PET-MAD-S 1.6 (machine-learned potential) run on Li₂Na₃F₅ (R-3m) finished: volume = 10.5 Å³ per atom
PBE run on Be₄Se₃S (P-43m), biaxial ε∥ = -1%, (111) plane finished: volume = 16.4 Å³ per atom
SevenNet-l3i5 (machine-learned potential) run on Mo5B2Si (I4/mcm) finished: volume = 12.8 Å³ per atom [experiment: volume 12.47 Å³/atom (diffraction)]
SevenNet-l3i5 (machine-learned potential) run on Ta₂ScY₅O₁₄ (C2/m) finished: volume = 13.2 Å³ per atom
LDA run on ZnSn₄Se₅ (I4/mmm) finished: volume = 24.4 Å³ per atom
PBE+U run on CoAg₄O₃ (Cc) finished: volume = 15.1 Å³ per atom
rigid-ion Morse (force field) run on ScAlO3 (R3c), +2.4% uniaxial strain along [11-20] finished: volume = 10.1 Å³ per atom [experiment: unstrained ScAlO3 (Pnma): volume 9.30 Å³/atom (283 K, diffraction)]
PBEsol run on NbN (niobium(III) nitride) (Fm-3m) finished: volume = 10.5 Å³ per atom [experiment: volume 10.50 Å³/atom (diffraction)]
PET-OMAD-S (machine-learned potential) run on Ge4TeSe3 (R3m), at 8 GPa finished: volume = 20.5 Å³ per atom
MACE-MPA-0 (machine-learned potential) run on AlGaO₃ (Cm), biaxial ε∥ = -2%, (001) plane finished: volume = 10.0 Å³ per atom
AM05 run on LuGaO₃ (R3c) finished: volume = 11.3 Å³ per atom
PET-MAD-S 1.6 (machine-learned potential) run on In₃Sc₂YN₆ (C2/m), biaxial ε∥ = +1%, (010) plane finished: volume = 12.7 Å³ per atom
LDA run on diamond cubic Si (Fd-3m) finished: volume = 19.8 Å³ per atom [experiment: volume 20.02 Å³/atom (diffraction)]
PBEsol run on Hf5ZrN6 (C2/m) finished: volume = 11.4 Å³ per atom
MACE-MPA-0+D3(BJ) (machine-learned potential) run on HfZrO₄ (hafnium zirconate) (P-4m2), biaxial ε∥ = +1.2%, (001) plane finished: volume = 11.5 Å³ per atom
PBEsol+D3(BJ) run on α-mercury(II) sulfide, biaxial ε∥ = -1.5%, (10-10) plane finished: volume = 19.7 Å³ per atom [experiment: unstrained HgS (P3221): volume 23.55 Å³/atom (diffraction)]
PBE run on Mo₂BaAs₂ (I4/mmm) finished: volume = 22.4 Å³ per atom
LDA run on ThOSe (thorium oxide selenide) (P4/nmm) finished: volume = 18.3 Å³ per atom [experiment: volume 18.88 Å³/atom (100 K, diffraction)]
CHGNet 0.3.0 (machine-learned potential) run on AlGaZnO4 (R3m) finished: volume = 10.7 Å³ per atom
optB88-vdW run on SnGeSi (P3m1), -1.2% axial strain in the [0001] direction finished: volume = 26.6 Å³ per atom
PET-OMat-S (machine-learned potential) run on Nb₃As (Pm-3n) finished: volume = 17.3 Å³ per atom [experiment: Nb3As (P42/n): volume 17.22 Å³/atom (diffraction)]
PBEsol run on GaInN2 (R-3m), -3.6% biaxial strain in the (0001) plane finished: volume = 10.4 Å³ per atom
MACE-MPA-0 (machine-learned potential) run on VWHfC₃ (P-3m1), pressurized to 15 GPa finished: volume = 10.1 Å³ per atom
PBEsol run on LaScO₃ (lanthanum scandium oxide) (R-3c) finished: volume = 13.1 Å³ per atom [experiment: LaScO3 (Pnma): volume 13.31 Å³/atom (diffraction)]